Within HSE, a baddeleyite-type titania(001) slab (P21/c) (top layer O, then O and Ti, from the bulk band edges) is found to have an ionisation energy of 8.58 eV. Measurements on TiO2 (P42/mnm) find an ionisation energy of 7.36 eV (single crystal, (001) face, photoelectron spectroscopy).

an ordered La3PSe1.5S0.5(100) slab (C2/m) (top layer La2PSe, then La2PSe and, on the other side, top layer La2SeS, then La2PSe) was studied in r²SCAN+rVV10, where its surface energy averaged over both terminations equals 0.78 J m⁻² and its directionally averaged mean tensile surface stress f equals 1.1 N/m.

Within r²SCAN, the (10-11) facet of calcium manganese arsenide (CaMn2As2) (P-3m1) (top layer Mn, then As, from the bulk band edges) is found to have an ionisation energy of 3.36 eV.

The (001) surface of Zr2NbPd (P4/mmm) (ending in Pd over Zr and, on the other side, ending in Zr over Nb) was studied in r²SCAN, where its surface energy averaged over both terminations equals 1.65 J m⁻² and its directionally averaged mean tensile surface stress f equals 0.6 N/m.

The point defect C_O in barium gold oxide (BaAu2O4) (I41/a) (host decomposition products as atomic reservoirs) was studied in r²SCAN with HSE06 band edges (remark: further charges may be stable), where its defect formation energy at the valence band maximum (q = 0) equals 7.22 eV, its defect formation energy at the valence band maximum (q = -1) equals 9.44 eV and its defect formation energy at the valence band maximum (q = -2) equals 12.15 eV.

The dilute point defect Ti_Ru in orthorhombic ruthenium diboride was studied in r²SCAN, where its ΔH_sol at saturation equals 1.42 eV and its solute relaxation volume equals 0.2 Å³ per solute atom.

Within r²SCAN+rVV10, intermetallic Sr2FeIr (R3m) is found to have a Fe–Ir nearest-neighbor distance of 2.42 Å, a Sr–Fe nearest-neighbor distance of 3.20 Å and a Sr–Ir nearest-neighbor distance of 3.20 Å.

Within r²SCAN+rVV10, chalcopyrite cadmium tin arsenide is found to have a formation energy from the elements of -0.18 eV per atom. Experiment gives it a formation enthalpy of -60.7 kJ/mol.

The point defect Zn_Sn in ordered ZnSn0.5Si0.5N2 (Pmn21) was studied in r²SCAN with HSE06 band edges (remark: further charges may be stable), where its ε(−/2−) − E_v equals 1.03 eV and its E_c − ε(−/2−) equals 1.52 eV.

an intermetallic HfCoGa(10-10) slab (P-62m) (top layer half a plane of HfCoGa, then Ga) was studied in r²SCAN, where its magnetic moment within the atomic spheres of the uppermost Co atoms equals 1.44 Bohr magnetons.

A statistically disordered mixed crystal of AgIn(Te0.1Se0.9)2 (I-42d) was studied in HSE, where its calculated band gap equals 0.90 eV.

an ordered ZnTe0.5Se0.5(30-1) slab (Cm) (top layer Zn2TeSe (out of Zn3Te2Se2), then Zn, from the bulk band edges) was studied in r²SCAN+rVV10, where its EA equals 3.98 eV.

The point defect N_O in zinc silicate-III (Wyckoff position 4c at (0.06, 0.25, 0.24), growth conditions giving the defect its lowest formation energy) was studied in r²SCAN with HSE06 band edges, where its midgap formation energy equals 2.15 eV.

Within r²SCAN+rVV10, tellurium (Te) (R-3m) is found to have a V/N of 34.2 Å3/atom. When Te (P3121) is measured, the volume is 33.99 Å³/atom (diffraction).

The point defect O_Te in digallium tritelluride (Ga2Te3) (Cc) (Wyck. 4a, frac. coords. 0.13 0.42 0.36) was studied in r²SCAN+rVV10 with HSE06 band edges, where its ε(0/2−) − E_v equals 1.17 eV and its E_c − ε(0/2−) equals 0.18 eV.

The point defect Sr_Ag in Ag10Si3S11 (P-1) (Wyckoff position 2i (0.39, 0.97, 0.3)) was studied in HSE (remark: further charges may be stable), where its ε(+/0) − E_v equals 1.98 eV and its E_c − ε(+/0) equals 0.03 eV.